GFN1-xTB (tight binding) gives tetragonal Ga₇AlAs₈ [P4̄m2] (remark: without LO-TO splitting) a highest zone-center phonon frequency of 335 cm-1. PET-OMat-S (machine-learned potential) gives trigonal VMn₂ [P3̄m1] (remark: without LO-TO splitting) a highest zone-center phonon frequency of 301 cm-1. LDA predicts that KCaF3 [Pm-3m] (remark: without LO-TO splitting) has a highest zone-center phonon frequency of 478 cm-1. PET-OMat-S (machine-learned potential) predicts that rhombohedral PbHgS₂ [R3m] (remark: without LO-TO splitting) has a highest zone-center phonon frequency of 242 cm-1. MACE-MPA-0 (machine-learned potential) predicts that tetragonal Mg₂CdHg₂Se₅ [I4̄m2] (remark: without LO-TO splitting) has a highest zone-center phonon frequency of 272 cm-1. LDA predicts that beta-InSe [P63/mmc] (-3% biaxial strain in the (0001) plane) (remark: without LO-TO splitting) has a highest zone-center phonon frequency of 241 cm-1. Experiment gives unstrained InSe (P63/mmc) a highest zone-centre phonon of 227 cm⁻¹ (micro-Raman at room temperature). GGA-PBEsol gives sinoite (Si₂N₂O) (remark: without LO-TO splitting) a highest zone-center phonon frequency of 1059 cm-1. GGA-PBEsol predicts that cubic Hg₄TeSe₃ [P4̄3m] (remark: without LO-TO splitting) has a highest zone-center phonon frequency of 162 cm-1.